First-principles data

MgZnS2 in P3m1 (-1.2% biaxial strain in the (0001) plane) was studied in r2SCAN meta-GGA, where its mean atomic volume equals 20.7 Å^3/atom. Within PET-OMAD-S (machine-learned potential), Y₆InBiO₂ in Fm-3m, cubic (ε_[110] = +0.5%, uniaxial) is found to have a mean atomic volume of 21.3 Å^3/atom. Ba₂Ga₃Si in P6/mmm, hexagonal (-2% (11-20) biaxial strain) was studied in DFT (PBEsol), where its mean atomic volume equals 25.9 Å^3/atom. dhcp Pd in P63/mmc (-0.8% uniaxial strain along [11-20]) was studied in r2SCAN meta-GGA, where its mean atomic volume equals 14.9 Å^3/atom. Experimentally, unstrained Pd (Fm-3m) has a volume of 14.71 Å³/atom (diffraction).